DFT results

PBEsol+SOC run on tetragonal Ag2Pd (I4/mmm, No. 139), (001) surface, 11.8 Å thick film finished: electronic DOS in a window of about ±0.2 eV centered on the Fermi energy = 0.385 states/eV per atom
PBEsol run on Ba3Sr3TiO8 (C2/m) (remark: doubtful: two programs disagree under PBEsol) finished: theoretical E_gap = 2.53 eV
DD-PBE0 run on trirutile Ta2ZnO6, Te replacing Ta, substitution level 1/8 (remark: doubtful: a missing or small moment may come from starting with too little spin, or none) finished: theoretical largest Eg near the Fermi energy = 2.006 eV, theoretical electronic gap between occupied and empty levels = 0.000 eV, total spin moment ms of the cell = 0.000 Bohr magnetons, maximum spin magnetic moment on a single atom = 0.000 Bohr magnetons [measured: undoped Ta2ZnO6 (Pbcn): band gap 4.36 eV]
vdW-DF3-opt2 run on tetragonal InCs2Br5 (P4/mmm, No. 123) finished: theoretical E_gap = 1.48 eV
BLYP run on delta-Al3Pd2, Si replacing Pd, substitution level 1/18 (remark: doubtful: it includes the strain energy of another functional's geometry) finished: ΔE_sub = 2.77 eV
r2SCAN+D3(BJ) run on orthorhombic AlV5 (Cmmm, No. 65) finished: heat of formation = -0.13 eV atom⁻¹
HSE06 run on orthorhombic Zn4CdS5 (Imm2, No. 44), (010) surface, 9.6 Å thick film finished: theoretical minimum direct band gap = 3.162 eV [measured: Zn4CdS5 (alloy, F-43m): band gap 3.25 eV (film, 190 nm, optical absorption)]
HSE06 run on orthorhombic Ta8Ca8SO27 (Pmm2, No. 25) finished: cell parameter a = 7.360 Å, lattice constant b = 7.590 Å, lattice constant c = 10.43 Å
HISS run on rhombohedral NiCo3BaO8 (R-3m, No. 166), Ir replacing Ni, substitution level 1/4 (remark: doubtful) finished: theoretical largest Eg near the Fermi energy = 1.017 eV, theoretical electronic gap between occupied and empty levels = 0.830 eV
rSCAN run on Cs2GeCl5I (I4mm) (remark: doubtful: it includes the strain energy of another functional's geometry) finished: heat of formation = -1.53 eV atom⁻¹
MACE-MPA-0 (machine-learned potential) run on monoclinic Ga2Au3Pd3Sr2 (C2/m, No. 12) (remark: doubtful: the cell and its end members may not have kept one structure) finished: ΔH_mix relative to SrAu3Ga (P4/nmm) and SrPd3Ga (P4/nmm) = -11.04 meV per atom
MACE-MPA-0 (machine-learned potential) run on monoclinic Al2In4Sr3 (C2/m, No. 12) finished: bulk modulus B = 36 GPa